| crystal | space group | system | theory | remark | volume [Å³/atom] | expt. |
|---|---|---|---|---|---|---|
| NbCoSe₂ | #115 | - | r²SCAN+rVV10 | - | 21.2 | - |
| CdZnS₂ | #38 | - | AM05 | - | 19.4 | - |
| MgMnSe₂ | #123 | at p = 10 GPa | HSE06 | not the ground state | 18.3 | - |
| Hf₃Nb₃Ru₄Ir₂ | #123 | - | SevenNet-l3i5 (machine-learned potential) | - | 16.8 | - |
| BaBi₂Ga₂O₇ | #155 | - | HSE06 | - | 18.7 | - |
| In₃GaAs₃Bi | #123 | - | r²SCAN+rVV10 | - | 24.0 | - |
| Y₃Si | #166 | - | SG4 | - | 28.0 | - |
| MgZrZn | P4/nmm | - | r²SCAN+rVV10 | - | 19.3 | - |
| Eu2CuAu3Si4 | C222 | - | PBEsol | - | 17.9 | - |
| Fe | #225 | uniaxially strained by +1% along [111] | rMS-RPBEl | doubtful | 12.0 | unstrained Fe (Fm-3m): volume 11.58 Å³/atom (diffraction) |
| Sr₂Bi₂O₂Se₃ | #12 | at p = 4 GPa | HSE06 | - | 22.9 | Sr2Bi2O2Se3 (P21/c) at ambient pressure: volume 24.33 Å³/atom (295 K, diffraction) |
| ScIr₂Al | #225 | - | HSE06 | - | 14.8 | - |
| Hf₄CdGaN₂ | #187 | - | r2SCAN | - | 16.0 | - |
| B8 BeTe | - | - | AM05 | - | 18.7 | - |
| In₂HfC | #194 | - | LDA | - | 17.5 | - |
| Co₅SnAs₂ | #71 | - | MACE-MPA-0 (machine-learned potential) | - | 13.5 | - |